Within DFT-PBEsol, TiRhCoTl (space group I-4m2) is found to have a N(E) within ~0.4 eV of EF of 0.651 states/eV per atom and a max. atomic spin moment ms of 1.111 μB.
87R-SiC (space group R3m) (+2.4% biaxial strain in the (0001) plane, other dimensions held) was studied in GFN1-xTB (tight binding), where its computed lowest direct band-gap energy E_dir equals 2.990 eV. Experimentally, unstrained SiC (3C, F-43m) has a smallest direct gap of 6.0 eV (298 K).
Fe2Pt3Ni2 (space group R3m) was studied in PBEsol+DMFT, where its maximum long-time d-shell magnetic moment in the paramagnetic phase equals 2.539 μB and its max. d-shell μ_inst equals 2.782 μB.
baddeleyite-type ScOF (-1% (001) biaxial strain) was studied in DFT-PBEsol, where its atomic volume equals 11.2 Å³/atom. When unstrained ScOF (P21/c) is measured, the volume is 11.46 Å³/atom (diffraction).